Calculated properties

| crystal | space group | measured | method | result |
|---|---|---|---|---|
| neodymium oxycarbonate (Nd2O2(CO3)) | Cmcm, No. 63 | - | hybrid DFT (HSE06) | HSE06 maximum zone-center phonon frequency without the non-analytical term correction 1604 cm⁻¹; IR intensity of the strongest mode (HSE06) 2072 km/mol per formula unit; total IR intensity per unit volume (HSE06) 65.13 km/mol per Å³; strongest IR line intensity normalized to the sum of all IR intensities, calculated with HSE06 29 %; ν (strongest IR line, HSE06) 1509 cm⁻¹ |
| Ag2AlBS4 | I-4 | - | hybrid DFT (HSE06) | HSE06 maximum zone-center phonon frequency without the non-analytical term correction 633 cm⁻¹; Raman scattering efficiency of the strongest peak in the 150–450 cm⁻¹ range (HSE06) 243.4 10⁻⁹ per cm and steradian; HSE06-calculated total Raman efficiency S_tot in the 150–450 cm⁻¹ window without LO lines 398.0 10⁻⁹ per cm and steradian; area of the most intense Raman band in the 150–450 cm⁻¹ range as a percentage of the full-spectrum area (HSE06) 32 %; Raman shift of the strongest line from 150 to 450 cm⁻¹ calculated with HSE06 305 cm⁻¹ |
| Cl2Hg3 | Fdd2, No. 43 | - | HSE06+D3 | HSE06 maximum zone-center phonon frequency without the non-analytical term correction 251 cm⁻¹; absolute Raman efficiency of the dominant line above 50 cm⁻¹ at the HSE06 level 3592.6 10⁻⁹ per cm and steradian; strongest-peak-to-total Raman area ratio A_peak/A_total (HSE06) 44 %; total Raman dS/dΩ (HSE06, non-LO modes with ω > 50 cm⁻¹) 8187.8 10⁻⁹ per cm and steradian; position of the strongest Raman peak (HSE06) 113 cm⁻¹ |
| Mn3Nb6O11 | P-3m1 | - | hybrid DFT (HSE06) | HSE06 maximum zone-center phonon frequency without the non-analytical term correction 704 cm⁻¹ |
| rock-salt cadmium sulfide | Fm-3m, No. 225 | CdS (F-43m): highest zone-centre phonon 246 cm⁻¹ (film, 4.1 nm, 100 K, in situ resonant Raman) | HSE06+D3 | HSE06 maximum zone-center phonon frequency without the non-analytical term correction 155 cm⁻¹; strongest IR line intensity normalized to the sum of all IR intensities, calculated with HSE06 100 %; IR intensity of the strongest mode (HSE06) 975 km/mol per formula unit; total IR intensity per unit volume (HSE06) 25.10 km/mol per Å³; ν (strongest IR line, HSE06) 155 cm⁻¹ |
| Sr4BiI5 | C2/m | - | hybrid DFT (HSE06) | HSE06 maximum zone-center phonon frequency without the non-analytical term correction 137 cm⁻¹; IR intensity of the strongest mode (HSE06) 245 km/mol per formula unit; total IR intensity per unit volume (HSE06) 2.07 km/mol per Å³; strongest IR line intensity normalized to the sum of all IR intensities, calculated with HSE06 26 %; ν (strongest IR line, HSE06) 105 cm⁻¹ |
| LuMgCrS4 | Imma | - | hybrid DFT (HSE06) | HSE06 maximum zone-center phonon frequency without the non-analytical term correction 378 cm⁻¹; IR intensity of the strongest mode (HSE06) 547 km/mol per formula unit; total IR intensity per unit volume (HSE06) 18.61 km/mol per Å³; strongest IR line intensity normalized to the sum of all IR intensities, calculated with HSE06 20 %; ν (strongest IR line, HSE06) 222 cm⁻¹ |
| SrLaMnSbO6 | Pc | - | hybrid DFT (HSE06) | HSE06 maximum zone-center phonon frequency without the non-analytical term correction 684 cm⁻¹; IR intensity of the strongest mode (HSE06) 857 km/mol per formula unit; total IR intensity per unit volume (HSE06) 56.63 km/mol per Å³; strongest IR line intensity normalized to the sum of all IR intensities, calculated with HSE06 11 % |
| AgCd2GaS4 | Cm, No. 8 | - | hybrid DFT (HSE06) | HSE06 maximum zone-center phonon frequency without the non-analytical term correction 365 cm⁻¹; IR intensity of the strongest mode (HSE06) 251 km/mol per formula unit; total IR intensity per unit volume (HSE06) 11.46 km/mol per Å³; strongest IR line intensity normalized to the sum of all IR intensities, calculated with HSE06 12 % |
| MgCrVO4 | Imma | - | hybrid DFT (HSE06) | HSE06 maximum zone-center phonon frequency without the non-analytical term correction 688 cm⁻¹ |
| NiWO4 | P2/c | highest zone-centre phonon 890 cm⁻¹ (wolframite, monoclinic P2/c, powder, Raman spectroscopy) | hybrid DFT (HSE06) | HSE06 maximum zone-center phonon frequency without the non-analytical term correction 915 cm⁻¹; absolute Raman efficiency of the dominant line above 50 cm⁻¹ at the HSE06 level 848.8 10⁻⁹ per cm and steradian; total Raman dS/dΩ (HSE06, non-LO modes with ω > 50 cm⁻¹) 1892.2 10⁻⁹ per cm and steradian; strongest-peak-to-total Raman area ratio A_peak/A_total (HSE06) 45 %; position of the strongest Raman peak (HSE06) 915 cm⁻¹ |
| iodosyl trifluoride (IOF3) | P212121, No. 19 | - | HSE06+D3 | HSE06 maximum zone-center phonon frequency without the non-analytical term correction 880 cm⁻¹; strongest IR line intensity normalized to the sum of all IR intensities, calculated with HSE06 24 %; IR intensity of the strongest mode (HSE06) 496 km/mol per formula unit; total IR intensity per unit volume (HSE06) 26.62 km/mol per Å³; ν (strongest IR line, HSE06) 501 cm⁻¹ |
| In2O6SnZn | R3, No. 146 | - | hybrid DFT (HSE06) | HSE06 maximum zone-center phonon frequency without the non-analytical term correction 648 cm⁻¹; IR intensity of the strongest mode (HSE06) 2419 km/mol per formula unit; total IR intensity per unit volume (HSE06) 56.39 km/mol per Å³; strongest IR line intensity normalized to the sum of all IR intensities, calculated with HSE06 36 %; ν (strongest IR line, HSE06) 442 cm⁻¹ |
| Cu2MoO5 | C2/m, No. 12 | - | hybrid DFT (HSE06) | HSE06 maximum zone-center phonon frequency without the non-analytical term correction 982 cm⁻¹; IR intensity of the strongest mode (HSE06) 1331 km/mol per formula unit; total IR intensity per unit volume (HSE06) 50.67 km/mol per Å³; strongest IR line intensity normalized to the sum of all IR intensities, calculated with HSE06 24 % |
| Al2SeS2 | I41md | - | hybrid DFT (HSE06) | HSE06 maximum zone-center phonon frequency without the non-analytical term correction 508 cm⁻¹; Raman scattering efficiency of the strongest peak in the 150–450 cm⁻¹ range (HSE06) 531.3 10⁻⁹ per cm and steradian; HSE06-calculated total Raman efficiency S_tot in the 150–450 cm⁻¹ window without LO lines 860.2 10⁻⁹ per cm and steradian; area of the most intense Raman band in the 150–450 cm⁻¹ range as a percentage of the full-spectrum area (HSE06) 53 %; Raman shift of the strongest line from 150 to 450 cm⁻¹ calculated with HSE06 285 cm⁻¹ |
| Cu2S3Si | Cmc21, No. 36 | - | hybrid DFT (HSE06) | HSE06 maximum zone-center phonon frequency without the non-analytical term correction 573 cm⁻¹; Raman scattering efficiency of the strongest peak in the 150–450 cm⁻¹ range (HSE06) 995.9 10⁻⁹ per cm and steradian; HSE06-calculated total Raman efficiency S_tot in the 150–450 cm⁻¹ window without LO lines 2888.3 10⁻⁹ per cm and steradian; area of the most intense Raman band in the 150–450 cm⁻¹ range as a percentage of the full-spectrum area (HSE06) 28 %; Raman shift of the strongest line from 150 to 450 cm⁻¹ calculated with HSE06 341 cm⁻¹ |